DFT results

| Crystal | Space group | Theory | Volume per atom [Å3/atom] | measured |
|---|---|---|---|---|
| Zn2SiO4 | No. 164 | PET-OMAD-S (machine-learned potential) | 10.6 | Zn2SiO4 (R-3): volume = 12.52 Å³/atom (diffraction) |